[SCAN] rock-salt NdS, +2.4% strain applied along the [001] axis: DOS within ~0.2 eV of EF = 1.217 states/eV per atom, average vF = 2.324 10⁵ m/s, near-EF spin polarization = 74.74 %, largest single-site spin moment (m_max) = 2.940 Bohr magnetons
[GFN1-xTB (tight binding)] ZrSi5N8 in I-4: volume per atom = 11.0 Å³/atom
[DFT (PBE)] SnSi3O8 in Immm, -3% biaxial strain in the (001) plane, other dimensions held: hole effective mass (harmonic mean over directions) = 1.394 m_e, ΔE vs. the undeformed cell = 42.67 meV per atom, half-trace of the in-plane stress tensor (compression negative) = -26.11 GPa
[MACE-MPA-0 (machine-learned potential)] Ga₃P₂N in Cmc2₁, +0.8% strain applied along the [001] axis: ΔE vs. the undeformed cell = 0.502 meV per atom, uniaxial tensile stress (negative in compression) = 1.144 GPa
[r2SCAN meta-GGA] β-BeO, (001) plane strained biaxially by +1%: volume per atom = 7.2 Å³/atom; vs measured: unstrained BeO (P42/mnm): volume 6.97 Å³/atom (diffraction)
[SCAN] LuAuGe in P6₃mc, +1% strain applied along the [0001] axis: computed bandgap energy = 0.00 eV
[DFT (PBE)] Al₂PAs in R3m, -1.5% strain applied along the [112̄0] axis: lattice parameter a = 3.971 Å, unit-cell parameter c = 19.51 Å, ρ = 3.019 g/cm^3, average nearest-neighbor distance = 2.404 Å, shortest bond length from P to its first coordination sphere = 2.385 Å, longest P–neighbour distance in the first coordination sphere = 2.414 Å
[DFT (PBEsol)] Cd₄SSe₂Te in Pmm2, +1% strain applied along the [010] axis: ΔE vs. the undeformed cell = 0.340 meV per atom, uniaxial tensile stress (negative in compression) = 0.436 GPa
[DFT (PBEsol)] SrHfRu₄Si₄ in C2/m: DOS within ~0.2 eV of EF = 0.494 states/eV per atom
[BLYP] Hf3SnSSe7, sheet: conduction band minimum below the vacuum level = 5.25 eV
[DFT (PBE)] MnFe₂PdNi₈ in P4mm: DOS within ~0.4 eV of EF = 0.862 states/eV per atom, near-EF spin polarization = -43.23 %, largest single-site spin moment (m_max) = 3.357 Bohr magnetons
[DFT (PBE)] MoSn₃S₈ in R3̄m: lattice parameter a = 7.492 Å, unit-cell parameter c = 17.81 Å, ρ = 4.077 g/cm^3, average nearest-neighbor distance = 2.519 Å, shortest bond length from Mo to its first coordination sphere = 2.456 Å, longest Mo–neighbour distance in the first coordination sphere = 2.456 Å
[DFT (PBE)] HfCrN2 in P4/mmm: formation enthalpy = -1.09 eV/atom
[DFT (PBEsol)] KMgSb in P4/nmm, in the KMgBi lattice: c33 = 25.12 GPa, c44 = 11.35 GPa, ν (Hill average) = 0.195
[DFT (PBEsol)] MnFePtNi in P4mm, (110) plane strained biaxially by -2.4%: volume per atom = 12.3 Å³/atom
[PW91] Pd4Co2Si3 in Amm2, no spin: DOS within ~0.2 eV of EF = 0.652 states/eV per atom
[r2SCAN meta-GGA] Li₂TaPO₆ in R3 (remark: doubtful: it includes the strain energy of another functional's geometry): formation enthalpy = -2.54 eV/atom
[r²SCAN+D3(BJ)] WTaSSe₃ in P3m1: volume per atom = 20.7 Å³/atom
[DFT (PBEsol)] ZrGeSi₂O₈ in Pm: me* = 0.66 m_e
[DFT (PBE)] B₆N₅P in Cm, (001) plane strained biaxially by -2.4%: ΔE vs. the undeformed cell = 19.64 meV per atom, half-trace of the in-plane stress tensor (compression negative) = -19.47 GPa
[DFT (PBE)] B₂SbN in P4̄m2: volume per atom = 12.1 Å³/atom
[PET-OMAD-S (machine-learned potential)] Ag₃Pt in Pm3̄m, (001) plane strained biaxially by +1.5%: ΔE vs. the undeformed cell = 2.244 meV per atom, half-trace of the in-plane stress tensor (compression negative) = 1.487 GPa
[DFT (PBEsol)] Zr₂CN in P4/mmm (remark: without LO-TO splitting): highest-frequency Γ mode without LO–TO splitting = 521 1/cm
[CHGNet 0.3.0 (machine-learned potential)] RbC₈ in P6/mmm, (0001) plane strained biaxially by +3% (remark: doubtful: it relaxed to a cell whose proportions differ from the given one's by over 8%): ΔE vs. the undeformed cell = 40.38 meV per atom, half-trace of the in-plane stress tensor (compression negative) = 15.34 GPa